Formula, Symmetry, System, expt., Theory, Remark, Result
InTe, P-6m2, -0.75% biaxial strain in the (0001) plane, -, PBE+D4, without LO-TO splitting, highest Γ-point phonon frequency 209 cm⁻¹
MgZnO2, #160, -2% biaxial strain in the (10-10) plane, "MgZnO2 (alloy, P63mc): band gap 4.5 eV (film)", PBE0@PBE, -, computed lowest direct bandgap 4.097 eV
MnP-type iron(III) phosphide, #62, +2% biaxial strain in the (001) plane, -, r2SCAN, not the ground state, total magnetic moment per atom 0.26 Bohr magnetons per atom
ZnSnO2, #99, -, -, PBE+D2, doubtful, hole effective mass (harmonic mean over directions) 1.102 m_0
Mg3Cd3SeTe5, #156, +2.4% biaxial strain in the (10-10) plane, -, r2SCAN, -, volume 34.1 A^3/atom
FeCo7, #123, -, -, PBEsol, doubtful: it includes the strain energy of another functional's geometry, formation enthalpy 0.05 eV/atom
Ni2PAs, #12, -, -, MACE-MPA-0 (machine-learned potential), -, volume 13.5 A^3/atom
SiGe, #164, -3% uniaxial strain along [0001], -, PBEsol, -, mean lateral strain ε_lat 0.520 %
ScIn2AlO6, #8, +1% uniaxial strain along [100], -, PBE, -, strain energy per atom 0.311 meV/atom; stress along the uniaxial loading direction (positive for tension) 0.965 GPa
K3Fe2Cl7, I4/mmm, -, -, PBE, -, mass density 2.550 g cm⁻³; mean distance to the closest neighbouring atom 2.662 angstrom; cell length a 4.953 angstrom; lattice parameter c 25.33 angstrom; average distance from the Fe site to its 6 nearest neighbors 2.473 angstrom
TiMoS5, #31, -, -, RPBE, -, computed energy band gap 0.00 eV
LiZnB2, P-6m2, at 4 GPa, -, SevenNet-l3i5 (machine-learned potential), -, volume 9.8 A^3/atom
Pb2TiHfO6, #25, -2% biaxial strain in the (001) plane, -, LDA, doubtful, electron effective mass 0.97 m_0
rhombohedral silver bismuth diselenide, #166, +2.4% biaxial strain in the (11-20) plane, unstrained AgBiSe2 (R-3m): volume 24.77 Å³/atom (diffraction), PBE, -, volume 25.9 A^3/atom
GeSn2Zn3O6, #25, at 6 GPa, -, PBE+D3(BJ), -, cell length a 3.219 angstrom; cell length b 11.12 angstrom; lattice parameter c 4.407 angstrom; mass density 6.340 g cm⁻³; mean distance to the closest neighbouring atom 1.993 angstrom
ZrHf3Si4, #36, -, -, r2SCAN, -, formation enthalpy -0.89 eV/atom